DFT results

| Compound | Space group | System | Functional | Remark | Highest Γ-point phonon frequency [1/cm] | measured |
|---|---|---|---|---|---|---|
| L12 CoNi3 | - | biaxially strained by +1.6% in the (001) plane | HSE06 hybrid DFT | doubtful: the cells may be in different spin or electronic states, so their differences needn't come from the stated change; without LO-TO splitting | 302 | - |
| 3R-tantalum diselenide | - | strained +1.5% in shear between [1-100] and [11-20] | rVV10 | without LO-TO splitting | 237 | - |
| rhombohedral ClHSZr | #160 | +1.2% strain applied along the [1-100] axis | HSE06+D3(BJ) | without LO-TO splitting | 1419 | - |
| MnNi3S4 | P-43m | -2.25% biaxial strain in the (110) plane, other dimensions held | PET-OMat-S (machine-learned potential) | without LO-TO splitting | 427 | - |
| orthorhombic AgCuFr2O4 | #38 | +2% strain applied along the [100] axis | r2SCAN meta-GGA | without LO-TO splitting | 623 | - |
| HfTeS4 | C2/m | - | rev-vdW-DF2 | without LO-TO splitting | 315 | - |
| monoclinic Br3ClCs2Hg | #8 | - | DFT (PBEsol) | doubtful: it relaxed to a cell whose proportions differ from the given one's by over 8%; without LO-TO splitting | 267 | - |
| tetragonal V3Zn | #123 | - | DFT-LDA | without LO-TO splitting | 316 | - |
| tetragonal ReTa5 | #123 | - | r2SCAN meta-GGA | without LO-TO splitting | 190 | - |
| cubic Co4NbNi | #216 | - | HSE06 hybrid DFT | doubtful: the run may have ended in a false, metastable or unconverged electronic or spin state; without LO-TO splitting | 276 | - |
| pseudowollastonite-type strontium metasilicate | - | biaxially strained by +1.6% in the (100) plane | r2SCAN meta-GGA | without LO-TO splitting | 1135 | - |
| tetragonal AlNi2Pd | #123 | at p = 5 GPa | HSE06 hybrid DFT | without LO-TO splitting | 310 | - |
| tetragonal SiTiZn2 | #123 | biaxially strained by -1% in the (001) plane | MACE-MPA-0 (machine-learned potential) | without LO-TO splitting | 319 | - |
| trigonal AlSi2SrZn2 | #164 | - | HSE06 hybrid DFT | without LO-TO splitting | 254 | - |
| orthorhombic tantalum pentoxide (Ta2O5) | #65 | - | DFT (PBEsol) | without LO-TO splitting | 855 | - |
| rhombohedral Al2In3P2Sb3 | #160 | - | GAM | without LO-TO splitting | 411 | - |
| rhombohedral Br6GeNa2Pb | #146 | at p = 3 GPa | r2SCAN meta-GGA | without LO-TO splitting | 202 | - |
| monoclinic calcium metaniobate (CaNb2O6) | #12 | - | PET-OMAD-S (machine-learned potential) | without LO-TO splitting | 833 | CaNb2O6 (Pbcn): highest zone-centre phonon 904 cm⁻¹ (powder, FT-Raman at room temperature) |
| orthorhombic BCuSSe | #24 | - | PET-MAD-S 1.6 (machine-learned potential) | without LO-TO splitting | 619 | - |
| RbLiWO4 | I-4 | -2.4% uniaxial strain along [001] | HSE06 hybrid DFT | without LO-TO splitting | 986 | - |
| chalcopyrite zinc tin phosphide | #122 | +3% strain applied along the [110] axis | DFT (PBEsol) | without LO-TO splitting | 344 | - |
| cubic MgPdSn | #216 | - | HSE06 hybrid DFT | without LO-TO splitting | 226 | - |
| tetragonal Al3As2CuSe2 | #115 | - | SevenNet-0 (machine-learned potential) | without LO-TO splitting | 359 | - |
| Cr4Pd | Fmmm | on the lattice of V4Pd | PET-OMat-S (machine-learned potential) | without LO-TO splitting | 248 | - |
| orthorhombic Mg2O3Zn | #63 | - | DFT (PBEsol) | without LO-TO splitting | 538 | - |
| trigonal AsClSe | #156 | - | rVV10 | without LO-TO splitting | 259 | - |
| 1T-palladium diselenide | - | - | vdW-DF-C09 | without LO-TO splitting | 228 | PdSe2 (orthorhombic puckered pentagonal layered, Pbca): highest zone-centre phonon 271.5 cm⁻¹ (300 K, Raman) |
| trigonal Ni2Sn3 | #164 | - | HSE06 hybrid DFT | without LO-TO splitting | 174 | - |
| orthorhombic ordered Ga0.2In0.8N | #44 | - | DFT (PBEsol) | without LO-TO splitting | 617 | - |
| rhombohedral Hg4SSe2Te | #160 | - | Stillinger-Weber (force field) | without LO-TO splitting | 330 | - |
| orthorhombic HfIn3Nb2Ti6 | #65 | (001) biaxial strain, ε∥ = +2.4%, ε⊥ = 0 | PET-OMat-S (machine-learned potential) | without LO-TO splitting | 220 | - |
| trigonal AsHKNa | #156 | - | DFT (PBEsol) | without LO-TO splitting | 1868 | - |